Simulation summary

[PBEsol] ScTa2Ga4 (101) surface (space group #139), 12.6 Å thick: E_vac − EF = 4.58 eV
[HSE06] TaNbMoP3 (010) surface (space group #38), 9.8 Å thick (remark: doubtful: it includes the strain energy of another functional's geometry): γ_surf = 2.69 J/m²
[r2SCAN+SOC] LaPd4B (space group #191), neutral Pd_{La} center (6-fold site), 36-atom supercell, elemental reference states (remark: doubtful: it includes the strain energy of another functional's geometry): E_f = 4.14 eV
[PBEsol] hexagonal cesium cadmium bromide, neutral Vac_{Cd} center, 30-atom supercell, elemental reference states (remark: doubtful): E_f = 4.19 eV
[HSE06] La2ScPdO6 (space group #12), neutral H_{i} center, 30-atom supercell, elemental reference states (remark: doubtful: it includes the strain energy of another functional's geometry): E_f = -1.00 eV
[PET-OMat-S (machine-learned potential)] ZnAl3 (space group #12): modulus of rigidity (Hill average) = 21.54 GPa, aggregate Young's modulus Y (VRH) = 58.89 GPa, isotropic Poisson ratio (VRH) = 0.367, vL (polycrystal) = 5.221 km/s, transverse elastic wave velocity in the polycrystal = 2.394 km/s, ΘD (elastic) = 317.7 K
[LDA] La4InCl5 (space group #2), Se_{Cl} center (site 2 of 3), site fraction 1/20 (remark: doubtful: it includes the strain energy of another functional's geometry): substitution energy = 0.41 eV
[PET-OMat-S (machine-learned potential)] Mn3Co (space group Fm-3m), (110) surface, 7.9 Å film: γ_surf = 2.28 J/m²
[HSE06] Zr2PbO2 (space group #139): N(E) within ~0.4 eV of EF = 0.356 states/eV per atom, elastic stiffness constant C11 = 167.9 GPa, elastic stiffness constant C12 = 184.7 GPa, elastic stiffness constant C13 = 78.48 GPa, elastic stiffness constant C33 = 221.4 GPa, elastic stiffness constant C44 = 59.49 GPa
[r2SCAN-L] Zr2Ti3NbN6 (space group #156), Sn_{Zr} center (site 1 of 2), site fraction 1/8 (remark: doubtful: it includes the strain energy of another functional's geometry): substitution energy = 6.24 eV
[r²SCAN] Ca2La2InSnGe4 (space group P2/m): V/N = 25.5 Å³/atom
[PBEsol] GdAuCu4 (space group #216): a-axis length = 7.039 Å; vs measured: a = 7.143 Å (polycrystal, 295 K, powder X-ray diffraction)
[PBEsol] MgZn2WN4 (space group #121): modulus of rigidity (Hill average) = 63.15 GPa, aggregate Young's modulus Y (VRH) = 166.1 GPa, elastic stiffness constant C11 = 214.9 GPa, elastic stiffness constant C12 = 119.5 GPa, elastic stiffness constant C13 = 122.1 GPa
[r2SCAN+SOC] CaZnSi (space group P63/mmc): N(E) within ~0.4 eV of EF = 0.239 states/eV per atom
[SevenNet-0 (machine-learned potential)] Hf3PtAl3Ge2 (space group P-62m): V/N = 17.4 Å³/atom
[PBEsol] B1 chromium nitride (001) surface, 6.1 Å thick (remark: not the ground state): magnetic moment per atom = 0.90 μ_B/atom